1. tetragonal Na$_3$O$_4$P (I$\bar{4}$2m): PBEsol volume 13.6 Å³ per atom
2. Hf5NbC3 (P31m): r2SCAN volume 16.0 Å³ per atom
3. rhombohedral CoIrNi$_2$Si$_8$ (R$\bar{3}$m), at 6 GPa: GFN1-xTB (tight binding) volume 14.3 Å³ per atom
4. rhombohedral Ge$_3$Ta$_5$Ti (R3): HISS volume 17.7 Å³ per atom
5. rhombohedral AlAs$_7$Ga$_6$ (R3m): PBEsol volume 22.7 Å³ per atom
6. orthorhombic IrMo$_2$Pt$_5$ (Amm2), -2% biaxial strain in the (001) plane: PBEsol volume 14.6 Å³ per atom
7. Ni9In2GaN3 (P-3m1): PET-OMat-S (machine-learned potential) volume 11.3 Å³ per atom
8. monoclinic CF$_2$OS (P2$_1$/c), -1.5% biaxial strain in the (010) plane: r²SCAN+rVV10 volume 14.4 Å³ per atom
9. CuO2 (P42/mnm): rev-vdW-DF2 volume 9.6 Å³ per atom; vs expt.: CuO2 (Fmmm): volume 18.93 Å³/atom (diffraction)
10. BaAlAsPO8 (P3m1): r2SCAN volume 14.2 Å³ per atom
11. IrPtAg2Al4 (P4mm), +1.5% uniaxial strain along [100]: r²SCAN+SOC volume 15.2 Å³ per atom
12. Ag2PbSnO4 (P-6m2): PBEsol volume 16.4 Å³ per atom
13. HfCuSi2 (P4/nmm): HISS volume 15.0 Å³ per atom
14. cubic CuV$_7$ (Im$\bar{3}$m): r²SCAN+SOC volume 13.0 Å³ per atom
15. orthorhombic Cr$_2$Mo$_3$Nb$_3$ (Immm): MACE-MPA-0 (machine-learned potential) volume 15.7 Å³ per atom
16. Sr2HgSn (P4/mmm), P4/mmm order with 67% unlike pairs: PET-OMAD-S (machine-learned potential) volume 31.1 Å³ per atom
17. orthorhombic HgS (Pnma): r²SCAN+rVV10 volume 24.6 Å³ per atom; vs expt.: HgS (F-43m): volume 25.05 Å³/atom (diffraction)
18. rhombohedral Hg$_4$SeTe$_4$Zn (R3m), +0.5% uniaxial strain along [0001]: r2SCAN volume 33.0 Å³ per atom
19. monoclinic CHfSiTi (Pm): PET-OMAD-S (machine-learned potential) volume 13.8 Å³ per atom
20. orthorhombic Co$_{10}$FeNi (Pmm2), at 10 GPa: EAM (force field) volume 10.6 Å³ per atom
21. tetragonal Al$_3$GaLa$_2$Pd$_4$ (P$\bar{4}$m2): r2SCAN volume 19.7 Å³ per atom
22. tetragonal Ag$_2$Co$_3$Cu$_2$ (I4mm): PBEsol volume 12.5 Å³ per atom
23. tetragonal Hf$_6$Ta (I4/mmm): mBEEF volume 20.8 Å³ per atom
24. In4BP5 (I-4m2): r2SCAN volume 22.5 Å³ per atom
25. orthorhombic CdO$_4$SnZn (Pmma), -3% uniaxial strain along [001]: MACE-MPA-0 (machine-learned potential) volume 13.3 Å³ per atom
26. C14H8S2 (P21/c), at 8 GPa: HSE06+D3 volume 8.4 Å³ per atom
27. orthorhombic Ni$_3$PtV$_6$ (Amm2), at 4 GPa: PET-OMat-S (machine-learned potential) volume 12.5 Å³ per atom
28. tetragonal GeNi$_4$TiZn$_2$ (P4/mmm): HSE06 volume 12.2 Å³ per atom
29. Sr6AsP2At3 (C2/m), C2/m order with 33% unlike pairs: PBEsol volume 35.0 Å³ per atom
30. triclinic C$_{10}$H$_8$Cl$_2$AuI$_2$N$_2$ (P$\bar{1}$): r²SCAN+D3(BJ) volume 13.8 Å³ per atom
31. rhombohedral Hf$_2$Mo$_2$N$_7$Ti$_3$ (R3m): PBEsol volume 10.1 Å³ per atom
32. monoclinic Mo$_3$Se$_6$TaTe$_2$ (Cm): r²SCAN+D3(BJ) volume 22.1 Å³ per atom